| formula | symmetry | case | experiment | theory | remark | result |
|---|---|---|---|---|---|---|
| CsTlTeSe₄ | Cm, no. 8 | - | - | r2SCAN+SOC | doubtful: it includes the strain energy of another functional's geometry | E_f -0.5 eV/atom |
| Ge₃C | R-3m, no. 166 | +0.8% (0001) biaxial strain | - | MACE-MPA-0 (machine-learned potential) | - | min. optical phonon freq. at Γ (imag. as negative) 32.60 cm⁻¹ |
| GaS | R3m, no. 160 | - | GaS (P63/mmc): volume 21.57 Å³/atom (diffraction) | r2SCAN+rVV10 | - | cell volume per atom 21 Å3/atom |
| In₃Ga₂P₄Sb | Cm, no. 8 | - | - | HSE06 | - | density 4.821 g/cm3; mean distance to the closest neighbouring atom 2.453 Å; unit-cell edge length a 13.72 Å; lattice parameter b 4.140 Å; lattice parameter c 10.15 Å; conventional unit cell angle β 119.4 deg |
| ScHfTaO₆ | P4₂nm, no. 102 | +4.5% [100] uniaxial strain, lateral dimensions fixed | - | GW (G0W0@r2SCAN) | - | theoretical direct band gap 5.124 eV |
| Pb₄GeSn₃ | Amm2, no. 38 | - | - | HSE06 | - | cell volume per atom 37 Å3/atom |
| rock salt MgTe | - | +1.5% (111) biaxial strain | unstrained MgTe (P63mc): volume 32.42 Å³/atom (diffraction) | PET-OMat-S+D3(BJ) (machine-learned potential) | - | cell volume per atom 26 Å3/atom |
| NaLiTeO₄ | I-4, no. 82 | - | - | GGA-PBEsol | doubtful: two programs disagree under PBEsol | E_f -1.4 eV/atom |
| Si5GeSn4 | R3m | - | - | r²SCAN | - | unit-cell edge length a 4.193 Å; lattice parameter c 51.23 Å; density 4.394 g/cm3; mean distance to the closest neighbouring atom 2.453 Å; shortest bond length from Sn to its first coordination sphere 2.580 Å; first-shell Sn bond distance (max.) 2.833 Å |
| Co2Al2GaSi | Imma | - | - | GGA-PBEsol | - | incompressibility 140 GPa |
| InB₃N₄ | P-43m, no. 215 | - | - | GGA-PBEsol | - | cell volume per atom 8 Å3/atom |
| RuPt₂Cd | P4/mmm, no. 123 | - | - | PET-OMAD-S (machine-learned potential) | - | min. optical phonon freq. at Γ (imag. as negative) 80.05 cm⁻¹ |
| YZrF6 | Fm-3m | on the lattice of ScZrF6 | - | GGA-PBEsol | without LO-TO splitting | highest Γ-point phonon frequency 657 cm⁻¹ |
| GeSiC₂ | P-6m2, no. 187 | external pressure of 3 GPa | - | GFN1-xTB (tight binding) | - | cell volume per atom 16 Å3/atom |
| Y3Ru2In | P4/mmm | - | - | r²SCAN | - | min. optical phonon freq. at Γ (imag. as negative) 65.91 cm⁻¹ |
| LaYO₂BrI | Imm2, no. 44 | - | - | LDA | - | electron effective mass m* 0.68 m₀ |
| AlB4N3P2 | Imm2 | - | - | HSE06 | - | theoretical direct band gap 1.758 eV |
| Sc₃Ni₂Zn | P4/mmm, no. 123 | - | - | GGA-PBEsol | without LO-TO splitting | highest Γ-point phonon frequency 271 cm⁻¹ |
| K₂AuP | Cmcm, no. 63 | - | - | PBE0 | - | theoretical electronic band gap 1.9 eV |
| K₂SrCdNiS₄ | Cm, no. 8 | - | - | BEEF-vdW | - | magnetic moment per atom 0.2 Bohr magnetons per atom |
| Y₆Al₂N | Fm-3m, no. 225 | - | - | GGA-PBEsol | - | Hill-averaged shear modulus G_H 45.80 GPa; isotropic Young's modulus in the Voigt–Reuss–Hill (VRH) scheme 111.7 GPa; C11 118.5 GPa; C12 40.31 GPa; C44 50.88 GPa; ν (Hill average) 0.220 |
| Cs₂LaBiTe₄ | P2/m, no. 10 | - | - | GGA-PBEsol | - | ε(0) 21 |
| Ti₆Nb₂VZn₃ | Cmmm, no. 65 | -2.4% (001) biaxial strain | - | r²SCAN | - | unit-cell edge length a 4.434 Å; lattice parameter b 13.34 Å; lattice parameter c 6.430 Å; density 6.290 g/cm3; mean distance to the closest neighbouring atom 2.708 Å; shortest bond length from V to its first coordination sphere 2.690 Å |
| HfS₂ | Pca2₁, no. 29 | - | - | r²SCAN | - | min. optical phonon freq. at Γ (imag. as negative) 70.87 cm⁻¹ |